Computed values

Compound & Space group & Case & observed & Functional & Volume [Å³ per atom] \\
\hline
ilmenite-type ZnSnO₃ & #148 & [0001] axis strained uniaxially by +1.2% & - & HISS & 11.3 \\
cubic Mo3 V1 & #225 & - & - & vdW-DF2 & 16.1 \\
LiZn2ScO4 & I-42m & - & - & MACE-MPA-0 (machine-learned potential) & 12.4 \\
rhombohedral F6 Ni1 Pt1 & #148 & - & volume = 12.00 Å³/atom (diffraction) & HSE06 & 12.6 \\
rhombohedral In4 P4 Se1 Zn1 & #160 & - & - & PBEsol & 24.9 \\
rhombohedral Ba2 Cu1 Zn1 & #160 & at a pressure of 4.5 GPa & - & r2SCAN+D3(BJ) & 26.7 \\
cubic Y1 Zn2 Zr1 & #225 & - & - & WC & 19.5 \\
tetragonal C1 Co1 Pt1 Y2 & #123 & - & - & PBEsol & 17.1 \\
K3InBr4 & I4/mmm & - & - & LDA & 32.6 \\
tetragonal C2 Cr1 Mo1 Ta1 V1 & #99 & - & - & MS-PBEl & 11.5 \\
tetragonal Cd1 Mg1 Se2 & #115 & - & - & r2SCAN+rVV10 & 27.2 \\
orthorhombic As2 In5 P3 & #44 & - & - & vdW-DF3-opt2 & 27.1 \\
MoPd6Al & P4/mmm & - & - & PBEsol & 14.4 \\
tetragonal Na4 S1 Se1 & #123 & - & - & LDA & 23.1 \\
cubic Cu1 In1 Ni1 Zr1 & #216 & - & - & HSEsol & 15.4 \\
tetragonal Ge3 Si5 & #115 & biaxial ε_∥ = +2.4%, (110) plane & - & PBEsol & 21.5 \\
monoclinic Ag2 S1 Se3 Si1 Zn1 & #8 & biaxial ε_∥ = -1.6%, (100) plane & - & r2SCAN+D3(BJ) & 22.4 \\
La2SbAs & R-3m & - & - & rMS-RPBEl & 32.2 \\
trigonal Cd2 S3 Se3 Zn4 & #156 & biaxial ε_∥ = +1%, (101̄0) plane & - & LDA & 22.1 \\
orthorhombic Hf1 Mg1 Ni2 & #65 & - & - & HSE06 & 15.4 \\
MgTiPtPd & F-43m & - & - & WC & 15.4 \\
orthorhombic Mn1 Te1 & #36 & [100] axis strained uniaxially by +0.8% & unstrained Mn1 Te1 (P63/mmc): volume = 25.70 Å³/atom (300 K, diffraction) & PBEsol & 29.0 \\
monoclinic Li2 Sc1 Se4 Y1 & #10 & - & - & WC & 21.2 \\
orthorhombic Cd1 O3 Sr2 & #44 & biaxial ε_∥ = +1.6%, (001) plane & - & r2SCAN & 16.1 \\
LaCoPoO6 & P312 & +1.5% biaxial strain in the (0001) plane & - & PBEsol & 13.7 \\
monoclinic Co2 O7 P2 & #12 & - & volume = 11.36 Å³/atom (298 K, diffraction) & HSE06 & 10.9 \\
In2AlGaTe4 & P1 & - & - & LDA & 29.1 \\
tetragonal Ac1 Br1 S1 & #129 & - & - & PET-MAD-S 1.6 (machine-learned potential) & 31.4 \\
rhombohedral Cd1 F6 Pb1 & #148 & - & - & PBEsol & 16.3 \\
WC-type NbN & #187 & [112̄0] axis strained uniaxially by -1% & unstrained NbN (P-6m2): volume = 10.44 Å³/atom (diffraction) & HSE06 & 10.6 \\
orthorhombic Bi1 K2 Li4 Sb1 & #25 & [001] axis strained uniaxially by -2.25% & - & HSE06 & 28.0 \\
Ga3AlSb3As & Pm & - & - & LDA & 26.6 \\